{"formula": "MgZnO2", "sg": "#187", "xc": "DFT (PBEsol)", "cell parameter a [Å]": 3.475, "c lattice constant [Å]": 4.281, "volumetric mass density [g/cm3]": 4.513, "mean nearest-neighbor separation [Å]": 2.006}
{"formula": "rock-salt lithium chloride", "xc": "DFT (PBEsol)", "G_VRH [GPa]": 23.74, "Hill Young's modulus EH [GPa]": 58.15, "elastic modulus C11 [GPa]": 63.61, "elastic modulus C12 [GPa]": 20.98, "elastic modulus C44 [GPa]": 25.51, "experimental value": "shear modulus = 19.3 GPa, Young's modulus = 47.97 GPa (NaCl structure, polycrystal, 298 K, Voigt-Reuss-Hill average of single-crystal constants, from single-crystal elastic constants), C11 = 49.4 GPa (300 K), C12 = 22.6 GPa (300 K), C44 = 24.9 GPa (rock salt, single crystal)"}
{"formula": "AuNiO2", "sg": "#115", "xc": "DFT (PBEsol)", "volumetric mass density [g/cm3]": 10.12, "mean nearest-neighbor separation [Å]": 1.981, "cell parameter a [Å]": 2.920, "c lattice constant [Å]": 11.07, "mean distance between the gold site and the 4 closest atoms [Å]": 2.148}
{"formula": "In2Ga2PSbAs2", "sg": "C2", "xc": "DFT (PBE)", "smallest first-neighbour distance of antimony [Å]": 2.665, "distance from antimony to the furthest atom in its first coordination sphere [Å]": 2.822}